1. CoPtAl₆ (R3m, #160): GGA-PBEsol V/N 15.0 Å^3/atom
2. Mg₄Cd₃Se₅Te₂ (R3m, #160): r²SCAN V/N 23.1 Å^3/atom
3. Ni₂CuAl (P2/m, #10): GGA-PBEsol V/N 11.3 Å^3/atom
4. cubic antiperovskite Ca₃GeO, +3% biaxial strain in the (001) plane: PET-OMAD-S (machine-learned potential) V/N 21.3 Å^3/atom; vs experiment: unstrained Ca3GeO (Pm-3m): volume = 21.14 Å³/atom (diffraction)
5. C17H22B10 (P-1): r2SCAN+D3(BJ) (remark: doubtful: the cell isn't fully relaxed) V/N 9.0 Å^3/atom; vs experiment: volume = 9.63 Å³/atom (293 K, diffraction)
6. Sr₃ZrTi₂O₉ (Cmmm, #65), at 6 GPa: WC V/N 12.2 Å^3/atom
7. Hf₆AlGaN₂ (Amm2, #38), -0.8% uniaxial strain along [001]: PET-OMat-S (machine-learned potential) V/N 16.6 Å^3/atom
8. Mg2Hg4SSe5 (P3m1), -3% biaxial strain in the (0001) plane: SevenNet-l3i5 (machine-learned potential) V/N 28.0 Å^3/atom
9. NbAs2 (Pa-3): PET-OMat-S (machine-learned potential) V/N 22.2 Å^3/atom; vs experiment: NbAs2 (C2/m): volume = 18.01 Å³/atom (295 K, diffraction)
10. NOCl (Pnma, #62), at 2 GPa: HSE06+D3 V/N 16.7 Å^3/atom
11. AgPt₂CoAl₄ (Cmmm, #65): GGA-PBEsol V/N 13.9 Å^3/atom
12. Ag₃Au₃In₂ (C2, #5), +2% biaxial strain in the (001) plane: r²SCAN V/N 18.6 Å^3/atom
13. Sc6GeTe4S (C2/m): r2SCAN+rVV10 V/N 23.3 Å^3/atom
14. CaFeSi₂ (Cmcm, #63), at 5 GPa: GGA-PBEsol V/N 15.9 Å^3/atom
15. CoCu2Al4 (C2/m): GGA-PBEsol V/N 13.2 Å^3/atom
16. MnRh₂Ga (Fm3̄m, #225), spins parallel: r²SCAN V/N 13.7 Å^3/atom